Calculated properties

rutile O2Sn (P42/mnm) by rigid-ion Morse (force field) => volume 12 Å³ per atom [measured: volume = 11.92 Å³/atom (diffraction)]
hexagonal AlSbZr6 (P-6m2), under 7.5 GPa by GGA-PBEsol => volume 20 Å³ per atom
rhombohedral LiNaNbO6Ta (R3), +1.5% isotropic strain within the (11-20) plane by GGA-PBE => volume 12 Å³ per atom
cubic CdInPbPt (F-43m) by PET-OMat-S (machine-learned potential) => volume 23 Å³ per atom
orthorhombic HfO8Ti2V (Cmmm) by SevenNet-0 (machine-learned potential) => volume 11 Å³ per atom
tetragonal H4V2Zr (I41/a), +2.4% isotropic strain within the (110) plane by MACE-MPA-0 (machine-learned potential) => volume 9 Å³ per atom
Ru5Ir (P-6m2) by SevenNet-0 (machine-learned potential) => volume 14 Å³ per atom
monoclinic N3Sc2Y (C2/m), +3% isotropic strain within the (100) plane by GGA-PBE => volume 13 Å³ per atom
HfTi2Ni2Si3 (Pm) by vdW-DF => volume 15 Å³ per atom
rhombohedral Ge3SnTe4 (R-3m), +0.8% isotropic strain within the (10-10) plane by GGA-PBEsol => volume 27 Å³ per atom
monoclinic CoIrSi2 (P21), +3.6% isotropic strain within the (001) plane by MACE-MPA-0+D3(BJ) (machine-learned potential) => volume 12 Å³ per atom
BiP6 (C2/m), +0.5% uniaxial strain along [001] by GGA-PBEsol => volume 18 Å³ per atom
CoRu2Si6 (Immm) by MACE-MPA-0 (machine-learned potential) => volume 14 Å³ per atom
monoclinic O2Si (C2) by GGA-PBE => volume 17 Å³ per atom [measured: O2Si (P3221): volume = 12.55 Å³/atom (diffraction)]
trigonal Co3Fe2Pd (P3m1) by GGA-PBEsol => volume 12 Å³ per atom
hexagonal N6Nb2Ta3V (P-6), -0.5% uniaxial deformation along [0001] by GGA-PBEsol => volume 11 Å³ per atom
WSeTe (P63mc), -2.25% biaxial strain in the (0001) plane by SevenNet-0+D3(BJ) (machine-learned potential) => volume 22 Å³ per atom
trigonal CdMgSTe (P3m1) by GGA-PBE => volume 30 Å³ per atom
rhombohedral As2B5P3 (R3m), +1% isotropic strain within the (0001) plane by DFT-LDA => volume 12 Å³ per atom
orthorhombic Ni2RuSi8Ti (Cmmm) by GGA-PBEsol => volume 14 Å³ per atom
tetragonal Hf2N5Zr3 (I4/mmm) by GGA-PBEsol => volume 12 Å³ per atom
monoclinic MoSe4W (C2/m), -1.5% uniaxial deformation along [010] by GFN1-xTB (tight binding) => volume 19 Å³ per atom
SnSiO4 (P21), +1% biaxial strain in the (001) plane by MACE-MPA-0+D3(BJ) (machine-learned potential) => volume 18 Å³ per atom
trigonal Ga2InP3 (P3m1), +1% isotropic strain within the (0001) plane by PET-OMAD-S (machine-learned potential) => volume 22 Å³ per atom
monoclinic Mo4SeTe7 (Pm) by rev-vdW-DF2 => volume 25 Å³ per atom
trigonal CsLi3S2 (P-3m1), -2% isotropic strain within the (0001) plane by GGA-PBE => volume 33 Å³ per atom
L12 AgCu3 (Pm-3m), +1% isotropic strain within the (001) plane by AM05 => volume 13 Å³ per atom
normal spinel Mg2O4Ti, under 7.5 GPa by rigid-ion Morse (force field) => volume 10 Å³ per atom
hexagonal SeTeV (P-6m2), P-6m2 configuration, 5% heteroatomic pairs by PBE+D3(BJ) => volume 22 Å³ per atom
cubic CuO6SbSr2 (Fm-3m) by GGA-PBEsol => volume 12 Å³ per atom
cubic Al3Co (Pm-3m), +1.5% uniaxial deformation along [111] by r²SCAN => volume 13 Å³ per atom
PdNi (C2/m) by MEAM (force field) => volume 13 Å³ per atom